{"formula": "Ge₂TeS₂Se", "sg": "Cm, No. 8", "xc": "PET-OMAD-S+D3(BJ) (machine-learned potential)", "remark": "doubtful: it relaxed to a cell whose proportions differ from the given one's by over 8%", "formation energy [eV per atom]": -0.19}
{"formula": "χ-Co₃W", "case": "-2% (0001) biaxial strain", "xc": "EAM (force field)", "strain energy per atom [meV/atom]": 13.26, "average in-plane stress (σxx + σyy)/2 (tensile > 0) [GPa]": -9.224}
{"formula": "InTl₂Sc₃Se₆", "sg": "C2/m, No. 12", "xc": "r2SCAN", "remark": "doubtful", "me* [m_e]": 0.84}
{"formula": "Sc₄PAs₃", "sg": "Cmmm, No. 65", "case": "-3% axial strain in the [010] direction", "xc": "r2SCAN", "min. optical phonon freq. at Γ (imag. as negative) [cm-1]": 122.8}
{"formula": "Na2Ga2O2SSe", "sg": "Pm", "case": "-2% biaxial strain in the (001) plane", "xc": "mBJ", "calculated bandgap [eV]": 4.43}
{"formula": "Ni₂TiZrGe₄", "sg": "P4mm, No. 99", "case": "pressure: 10 GPa", "xc": "r2SCAN", "lattice parameter along the a axis [Å]": 3.670, "lattice parameter c [Å]": 8.517, "calculated density [g/cc]": 7.919, "average distance from each atom to its closest neighbor [Å]": 2.494, "shortest Ti–neighbor distance in the first coordination shell [Å]": 2.669, "maximum first-shell bond length around titanium [Å]": 2.773}
{"formula": "MnAu5", "sg": "P-62m", "case": "+6.75% shear strain between [0001] and [1-100]", "xc": "PBEsol", "density of electronic states g(E) within roughly 0.2 eV on either side of the Fermi level [states/eV per atom]": 0.433, "spin polarisation of the electronic states near the Fermi level [%]": -30.34, "largest local spin magnetic moment μ_spin [Bohr magnetons]": 4.061, "strain energy per atom [meV/atom]": 7.965, "shear stress σs [GPa]": 2.025}
{"formula": "Zn2Sn2As3Sb", "sg": "C2", "case": "-0.8% biaxial strain in the (001) plane", "xc": "SG4", "min. optical phonon freq. at Γ (imag. as negative) [cm-1]": 47.04}
{"formula": "KNa2Sc3Se6", "sg": "Cm", "xc": "MACE-MPA-0+D3(BJ) (machine-learned potential)", "shear modulus (VRH average) [GPa]": 24.62, "VRH-averaged elastic modulus E [GPa]": 62.43, "maximum phonon frequency at Γ (simulation cell) [cm-1]": 282.9, "mixing energy relative to KScSe₂ and NaScSe₂ in the R3m structure [meV/atom]": 13.98, "polycrystalline Poisson's ratio ν (Hill average)": 0.268, "vL (polycrystal) [km s⁻¹]": 4.390}
{"formula": "Sn₃HgTe₃Se", "sg": "Amm2, No. 38", "xc": "PBEsol", "bulk modulus [GPa]": 32}
{"formula": "ZnSc₂Nb₃", "sg": "P4/mmm, No. 123", "xc": "vdW-DF3-opt2", "atomic volume [Å³ per atom]": 18.4}
{"formula": "MgCa₃Se₄", "sg": "Imm2, No. 44", "xc": "PBEsol", "direction-averaged hole mass mh (harmonic mean) [m_e]": 0.381, "shear modulus (VRH average) [GPa]": 11.54, "VRH-averaged elastic modulus E [GPa]": 31.69, "maximum phonon frequency at Γ (simulation cell) [cm-1]": 260.2, "polycrystalline Poisson's ratio ν (Hill average)": 0.374, "vL (polycrystal) [km s⁻¹]": 4.189}
{"formula": "BiLi₂CsBr₆", "sg": "R-3, No. 148", "case": "-1% (10-10) biaxial strain", "xc": "r2SCAN", "lattice parameter c [Å]": 26.04, "calculated density [g/cc]": 3.765, "average distance from each atom to its closest neighbor [Å]": 2.830, "shortest Br–neighbor distance in the first coordination shell [Å]": 2.718, "maximum first-shell bond length around bromine [Å]": 2.869, "strain perpendicular to the (10-10) plane [%]": 0.615}
{"formula": "alpha-AlF₃", "xc": "HSE06", "calculated bandgap [eV]": 10.31, "measured": "band gap = 11.0 eV (approximate value)"}
{"formula": "IrCaRbH₆", "sg": "F-43m, No. 216", "xc": "PBEsol", "remark": "without LO-TO splitting", "highest Γ-point phonon frequency [cm-1]": 2007}
{"formula": "CsLi2As", "sg": "R-3m", "xc": "vdW-DF2", "bulk modulus [GPa]": 18}
{"formula": "SeOF2", "sg": "P1", "case": "at 3 GPa", "xc": "LDA", "remark": "without LO-TO splitting", "highest Γ-point phonon frequency [cm-1]": 829}
{"formula": "HfTi4S4Se6", "sg": "P3m1", "xc": "r2SCAN+D3(BJ)", "formation energy [eV per atom]": -1.44}
{"formula": "MgCaBaTe₃", "sg": "Cmcm, No. 63", "case": "+3% (100) biaxial strain", "xc": "r2SCAN", "min. optical phonon freq. at Γ (imag. as negative) [cm-1]": 26.92, "mean high-frequency relative permittivity": 5.510, "directionally averaged long-wavelength refractive index": 2.347}
{"formula": "RuTiGe", "sg": "P6₃/mmc, No. 194", "xc": "r2SCAN", "remark": "doubtful", "density of electronic states g(E) within roughly 0.2 eV on either side of the Fermi level [states/eV per atom]": 0.581}
{"formula": "Al₃Ba", "sg": "Pmmm, No. 47", "xc": "HSE06", "calculated bandgap [eV]": 0.00}
{"formula": "GeTaSi₂C₃Sn", "sg": "Cm, No. 8", "xc": "r2SCAN", "formation energy [eV per atom]": 0.34}
{"formula": "Hg₂Cd₅S₆Se", "sg": "Imm2, No. 44", "case": "-2% axial strain in the [100] direction", "xc": "r2SCAN", "min. optical phonon freq. at Γ (imag. as negative) [cm-1]": 15.01}
{"formula": "Zr₂As", "sg": "I4/mmm, No. 139", "case": "+2% [001] uniaxial strain, lateral dimensions fixed", "xc": "PBEsol", "remark": "without LO-TO splitting", "highest Γ-point phonon frequency [cm-1]": 279}
{"formula": "TiNbFe", "sg": "Imma", "xc": "PET-OMat-S (machine-learned potential)", "shear modulus (VRH average) [GPa]": 60.35, "VRH-averaged elastic modulus E [GPa]": 161.6, "polycrystalline Poisson's ratio ν (Hill average)": 0.339, "vL (polycrystal) [km s⁻¹]": 5.963, "polycrystalline transverse sound velocity [km s⁻¹]": 2.945, "elastic-constant Debye temperature TD [K]": 393.6}
{"formula": "chalcopyrite GaAgS₂", "sg": "I-42d, No. 122", "case": "-1.5% (110) biaxial strain", "xc": "r2SCAN", "remark": "without LO-TO splitting", "highest Γ-point phonon frequency [cm-1]": 370, "measured": "unstrained GaAgS2 (I-42d): highest zone-centre phonon = 368 cm⁻¹ (a transverse E mode)"}
{"formula": "FeMn₃Hf₂", "sg": "R-3m, No. 166", "xc": "PBEsol", "lattice parameter along the a axis [Å]": 4.823, "lattice parameter c [Å]": 12.10, "calculated density [g/cc]": 11.80, "average distance from each atom to its closest neighbor [Å]": 2.558, "shortest Mn–neighbor distance in the first coordination shell [Å]": 2.412, "maximum first-shell bond length around manganese [Å]": 2.451}
{"formula": "BiInVF₆", "sg": "P3, No. 143", "xc": "PBEsol", "net magnetization [μB per atom]": 0.33}
{"formula": "Al₆VMo", "sg": "P4/mmm, No. 123", "xc": "LDA", "formation energy [eV per atom]": -0.28}
{"formula": "Al₂GaInN₃P", "sg": "Pm, No. 6", "xc": "PBEsol", "calculated density [g/cc]": 4.678, "average distance from each atom to its closest neighbor [Å]": 2.024, "lattice parameter along the a axis [Å]": 5.570, "cell length b [Å]": 3.326, "lattice parameter c [Å]": 5.973, "β (conventional cell) [°]": 92.19}
{"formula": "ZnCd₂BeTe₄", "sg": "I-4, No. 82", "xc": "r2SCAN", "formation energy [eV per atom]": -0.53}
{"formula": "CuIrCaSi₂", "sg": "I-4m2, No. 119", "xc": "LDA", "atomic volume [Å³ per atom]": 15.8}